First-principles data

crystal & symmetry & system & method & average volume per atom [Å3/atom] & observed \\
\hline
FeV(BO₃)₂ & P2/c, monoclinic & - & r2SCAN+U & 9.0 & - \\
Zr₂GaC & P6₃/mmc, hexagonal & - & r2SCAN & 17.0 & - \\
GdRuO₄ & Pca2₁, orthorhombic & - & HSE06 & 13.2 & - \\
Co₄Ni₄Pt & I4/mmm, tetragonal & - & r2SCAN & 11.2 & - \\
1T'-WS2 & P21/m & - & r2SCAN+rVV10 & 18.6 & WS2 (R3m): volume 17.74 Å³/atom (diffraction) \\
Ca6La4Fe4Nb4As3PN12S2 & Amm2 & - & PBEsol & 15.7 & - \\
ScAlTiO₅ & P2₁/c, monoclinic & - & r2SCAN & 10.3 & - \\
Hf₄NiB & P6̄, hexagonal & - & r2SCAN & 17.0 & - \\
FeInHf₂O₆ & P2₁/c, monoclinic & - & r2SCAN+U & 12.8 & - \\
Sc₅MgSi & C2/m, monoclinic & - & r2SCAN & 22.8 & - \\
lithium hexafluorosilicate & P321, trigonal & - & r2SCAN & 9.6 & - \\
YVCo₃ & Pmmn, orthorhombic & - & r2SCAN & 15.3 & - \\
ScAl3O6 & Cc & - & r2SCAN & 10.0 & - \\
Mn₂WO₇ & P1̄, triclinic & - & r2SCAN+U+rVV10 & 9.9 & - \\
Pd₈Te & I4/mmm, tetragonal & - & r2SCAN & 15.6 & - \\
Cu₂MoO₃ & P3, trigonal & treated as non-magnetic & r2SCAN & 14.3 & - \\
AlGe₂MoN₅ & Imm2, orthorhombic & - & r2SCAN & 10.9 & - \\
InGe₅N₇ & F4̄3m, cubic & - & r2SCAN & 11.7 & - \\
thulium(III) sulfide & P6₃/mcm, hexagonal & - & r2SCAN & 27.7 & Tm2S3 (R-3c): volume 24.11 Å³/atom (diffraction) \\
LiMg₂VNi₂ & I4₁/amd, tetragonal & - & r2SCAN & 15.1 & - \\
GaHfTaN4 & P41 & - & r2SCAN & 12.1 & - \\
CsCd₄Fe₅S₁₂ & P1, triclinic & - & r2SCAN & 24.0 & - \\
NaSrP & P4/nmm, tetragonal & - & r2SCAN & 25.6 & - \\
W₃O₅ & Pnma, orthorhombic & - & HSE06 & 12.8 & - \\
CaRu₂As₂ & I4/mmm, tetragonal & - & r2SCAN & 18.1 & - \\
BaCaVO(PO4)2 & P21/c & - & r2SCAN+U & 13.0 & volume 13.03 Å³/atom (diffraction) \\
Sc₄As₃ & Pnma, orthorhombic & - & r2SCAN+rVV10 & 21.2 & - \\
CaScCH & P6₃mc, hexagonal & - & r2SCAN & 16.0 & - \\
HfNbNi₂ & P4/mmm, tetragonal & - & r2SCAN & 15.1 & - \\
ZrAu2AsP & P21/m & - & r2SCAN+rVV10 & 17.7 & - \\
ZrNbMoN₅ & Cmc2₁, orthorhombic & - & r2SCAN & 13.2 & - \\
Ir₄Ge₃ & P2₁/m, monoclinic & treated as non-magnetic & r2SCAN & 15.6 & - \\